Calculated properties

Calculations on Nb [Im-3m] with GGA-PBEsol yield a density of states within about 0.2 eV of the Fermi level of 1.470 states/eV per atom, a mean Fermi velocity of 5.767 10⁵ m/s, a Drude plasma energy (mean over directions) of 9.425 eV and a resistivity times mean free path, ρλ (mean over directions) of 3.839 10⁻¹⁶ Ω m². As measured, it has a plasma energy of 7.91 eV (from infrared Drude fit, optical) and a product of resistivity and mean free path of 3.7 10⁻¹⁶ Ω m² (the empirical constant of Goodman and Kuhn). Calculations on CuAuK2O4 [Amm2] with LDA+U (remark: doubtful: it relaxed to a cell whose proportions differ from the given one's by over 8%) yield a lowest optical phonon at the zone centre (negative if imaginary) of 76.09 cm⁻¹.